DFT results

DFT (PBE) gives Ba3HfPb2O9 (P4/mmm) a volume of 15.9 Å³ per atom.
DFT-LDA gives Ge4SnC3 (P3m1) (under biaxial strain of +0.5% in the (0001) plane) a volume of 15.1 Å³ per atom.
PET-OMat-S (machine-learned potential) gives trigonal Y2O2S a volume of 16.6 Å³ per atom.
GFN1-xTB (tight binding) gives SnSi4C5 (P3m1) a volume of 11.7 Å³ per atom.
DFT (PBE) gives NbO2 (Pbca) (under biaxial strain of -1% in the (001) plane) a volume of 10.8 Å³ per atom. Measurements on unstrained NbO2 (I41/a) find a volume of 11.69 Å³/atom (diffraction).
DFT (PBE) predicts that MgCdZn2S4 (P3m1) has a volume of 22.4 Å³ per atom.
r2SCAN meta-GGA gives Ti3Cu2Al2 (I4mm) a volume of 14.8 Å³ per atom.
optB86b-vdW predicts that TaNbC2 (P4/mmm) has a volume of 11.2 Å³ per atom.
MACE-MPA-0 (machine-learned potential) gives PtPdGeSi (Pmc21) (+1.6% uniaxial strain along [001]) a volume of 15.8 Å³ per atom.
PBE+U predicts that ScCoBO4 (Pmc21) has a volume of 10.6 Å³ per atom.
PET-OMat-S+D3(BJ) (machine-learned potential) predicts that W3MoSe4Te4 (Pmm2) (-3% axial strain in the [001] direction) has a volume of 22.1 Å³ per atom.
MACE-MPA-0 (machine-learned potential) gives Mg3GaAlO6 (R3m) (+1.5% axial strain in the [0001] direction) a volume of 11.4 Å³ per atom.
DFT (PBEsol) predicts that RuCoNiSi6 (Imm2) (at 8 GPa) has a volume of 12.9 Å³ per atom.
PBE+D3 predicts that HgTe (F-43m) (at 2 GPa) has a volume of 34.1 Å³ per atom. When HgTe (F-43m) at ambient pressure is measured, the volume is 34.01 Å³/atom (diffraction).
GFN1-xTB (tight binding) gives InGaN2 (P-4m2) a volume of 14.8 Å³ per atom.
DFT (PBEsol) predicts that Fe3GaO (Pm-3m) has a volume of 10.7 Å³ per atom.
DFT-LDA gives PdPt2NiSi2 (R-3m) a volume of 14.5 Å³ per atom.
DFT (PBE) predicts that MgZn3O4 (R3m) (under biaxial strain of -0.5% in the (10-10) plane) has a volume of 12.3 Å³ per atom.
DFT (PBEsol) gives HfTiZr2O8 (I-42m) (+1.5% biaxial strain in the (001) plane) a volume of 11.1 Å³ per atom.
CHGNet 0.3.0 (machine-learned potential) gives Li4CoZnIn2 (R3m) (-0.8% biaxial strain in the (10-10) plane) a volume of 15.6 Å³ per atom.
DFT (PBEsol) gives HfTi5C3N3 (Cm) a volume of 10.0 Å³ per atom.
MACE-MPA-0 (machine-learned potential) gives Sc2InGaN4 (I4/mmm) a volume of 11.5 Å³ per atom.
Stillinger-Weber (force field) gives Cd2SSe (P3m1) a volume of 26.2 Å³ per atom.
DFT-LDA gives BiSbO4 (Cmmm) (under biaxial strain of -0.8% in the (001) plane) a volume of 14.1 Å³ per atom. Experimentally, unstrained BiSbO4 (C2/c) has a volume of 12.86 Å³/atom (293 K, diffraction).
r2SCAN meta-GGA predicts that Ag2Cu3NiSn2 (R3m) (at 4.5 GPa) has a volume of 15.0 Å³ per atom.
PW91 predicts that In2NSb (P-4m2) has a volume of 24.6 Å³ per atom.
DFT (PBEsol) predicts that NbTiO4 (Cmmm) has a volume of 11.0 Å³ per atom.
DFT (PBEsol) predicts that AuCuSb (Pmm2) (under biaxial strain of -1.5% in the (001) plane) has a volume of 18.2 Å³ per atom.
DFT (PBE) predicts that LiBeAs (P4/nmm) has a volume of 14.5 Å³ per atom. As measured, LiBeAs (P4/nmm) has a volume of 14.57 Å³/atom (diffraction).
PBE+D3(BJ) predicts that WMo3S3Se5 (P3m1) (under biaxial strain of +2.4% in the (0001) plane) has a volume of 19.6 Å³ per atom.
rev-vdW-DF2 predicts that CrVSe2Te2 (P-6m2) (under biaxial strain of +1.5% in the (0001) plane) has a volume of 22.1 Å³ per atom.
DFT-LDA gives ZnIn2S4 (Fd-3m) (+1.6% axial strain in the [111] direction) a volume of 20.8 Å³ per atom. In the lab, unstrained ZnIn2S4 (Fd-3m) shows a volume of 21.21 Å³/atom (diffraction).